Simulation summary

Crystal & Space group & System & Functional & Result & experiment \\
\hline
Na2Li2CaBi2 & R-3m & Sn substituting for Bi, 1 in 8 & r2SCAN meta-GGA & cell length a 4.958 angstrom; cell length c 26.09 angstrom; ⟨d⟩ from the doped site to its 3 NNs 2.833 angstrom; relative change in volume per atom -0.344 % & - \\
Tl$_2$CdGeSe$_4$ & I$\bar{4}$2m, #121 & - & r2SCAN meta-GGA & cell length a 8.107 angstrom; cell length c 6.788 angstrom & a = 8.014, c = 6.723 Å (powder X-ray diffraction) \\
cubic Y2O3 & Ia-3 & H substituting for O, 1 in 24 & HSE06 hybrid DFT & cell length a 10.60 angstrom; ⟨d⟩ from the doped site to its 4 NNs 2.358 angstrom; relative change in volume per atom 0.245 % & - \\
Sn$_2$Ge$_{11}$Si$_3$ & Pm, #6 & aluminum dopant on a germanium site (site 1 of 11), x_Al = 2.27% & r2SCAN meta-GGA & cell length a 7.047 angstrom; cell parameter along the b axis 4.050 angstrom; cell length c 13.48 angstrom; ⟨d⟩ from the doped site to its 4 NNs 2.492 angstrom; relative change in volume per atom -0.091 % & - \\
PtPdNi$_2$Si$_2$ & P4mm, #99 & - & r2SCAN meta-GGA & cell length a 3.544 angstrom; cell length c 6.018 angstrom; calculated density 10.44 g/cm³; average nearest-neighbor distance ⟨d$_{NN}$⟩ 2.319 angstrom; average nearest-neighbor distance around Pd (CN = 13) 2.774 angstrom & - \\
TaNiCuZn & F$\bar{4}$3m, #216 & aluminum dopant on a zinc site, site fraction 1/8 & r2SCAN meta-GGA & cell length a 5.949 angstrom; ⟨d⟩ from the doped site to its 8 NNs 2.558 angstrom; relative change in volume per atom 0.220 % & - \\
In$_5$Al$_2$As$_7$ & I$\bar{4}$m2, #119 & zinc dopant on an indium site (site 1 of 3), site fraction 1/10 & r2SCAN meta-GGA & cell length a 4.178 angstrom; cell length c 42.13 angstrom; ⟨d⟩ from the doped site to its 4 NNs 2.468 angstrom; relative change in volume per atom -1.761 % & - \\
MgRh$_2$In & Fm$\bar{3}$m, #225 & - & r2SCAN meta-GGA & cell length a 6.297 angstrom; calculated density 9.175 g/cm³; average nearest-neighbor distance ⟨d$_{NN}$⟩ 2.727 angstrom; shortest interatomic distance 2.727 angstrom & - \\
Ge$_2$Bi$_2$Te$_5$ & R3m, #160 & antimony dopant on a bismuth site (site 2 of 2), site fraction 1/8 & r2SCAN+rVV10 & cell length a 4.255 angstrom; cell length c 54.26 angstrom; ⟨d⟩ from the doped site to its 6 NNs 3.106 angstrom; relative change in volume per atom -0.444 % & - \\
orthorhombic YPdAl & - & - & r2SCAN meta-GGA & cell length a 6.942 angstrom; cell parameter along the b axis 4.447 angstrom; cell length c 7.701 angstrom; calculated density 6.210 g/cm³; average nearest-neighbor distance ⟨d$_{NN}$⟩ 2.684 angstrom; shortest interatomic distance 2.598 angstrom & - \\
CsRbCa$_2$Bi$_2$ & P4mm, #99 & - & r2SCAN meta-GGA & cell length a 5.498 angstrom; cell length c 8.819 angstrom & - \\
B2 PdAl & Pm-3m & Fe substituting for Pd, 1 in 16 & r2SCAN meta-GGA & cell length a 3.044 angstrom; ⟨d⟩ from the doped site to its 8 NNs 2.576 angstrom; relative change in volume per atom -0.759 % & - \\